1. tetragonal Rb2HgSiS4 in I-42m, No. 121: DFT (r2SCAN) net spin moment 0.00 Bohr magnetons per atom
2. tetragonal LaRuAuP2 (lanthanum ruthenium gold phosphide) in P4/nmm, No. 129: hybrid DFT (HSE06) calculated Eg 0.00 eV
3. orthorhombic Cr2VMoO8 (chromium vanadium molybdenum oxide) in Immm, No. 71: r2SCAN+U crystallographic density Dx 5.14 g cm⁻³
4. brannerite-type manganese metavanadate: r2SCAN+U+rVV10 V/N 11.1 Å³ per atom; vs experimental value: volume 11.39 Å³/atom (diffraction)
5. cubic Cs2HgCdF6 (cesium mercury cadmium fluoride) in Fm-3m, No. 225: hybrid DFT (HSE06) calculated Eg 3.73 eV
6. monoclinic Li2Sn3O7 (lithium tin oxide) in C2/m, No. 12: DFT (r2SCAN) electronic contribution to the dielectric constant from r2SCAN 3.54
7. tetragonal TiSiSb in P4/nmm, No. 129: DFT (PBE) modulus of elasticity in shear 90 GPa, tensile modulus 212 GPa
8. salesite basic copper iodate: hybrid DFT (HSE06) calculated Eg 4.11 eV
9. rhombohedral Ti3Cd2C2 (titanium cadmium carbide) in R-3m, No. 166: DFT (r2SCAN) modulus of elasticity in shear 81 GPa, tensile modulus 200 GPa
10. rhombohedral SrHfP2 (strontium hafnium phosphide) in R-3m, No. 166: DFT (r2SCAN) V/N 22.7 Å³ per atom
11. Cs2Hg3Te4 in P42/mcm, no spin: r2SCAN+rVV10 bulk elastic modulus 20 GPa
12. rhombohedral KScS2 (potassium scandium sulfide) in R-3m, No. 166: hybrid DFT (HSE06) calculated Eg 2.83 eV
13. Rb2GeTe2S in C2/m: HSEsol V/N 38.4 Å³ per atom
14. monoclinic CsCu2VSe4 (cesium copper vanadium selenide) in P21, No. 4: DFT (r2SCAN) V/N 26.7 Å³ per atom
15. monoclinic strontium magnesium pyrophosphate (SrMgP2O7) in P21/c, No. 14: DFT (r2SCAN) net spin moment 0.00 Bohr magnetons per atom
16. rhombohedral Sr2Ac6O11 (strontium actinium oxide) in R-3m, No. 166, compare: mixture: RPBE Eg (RPBE) 3.34 eV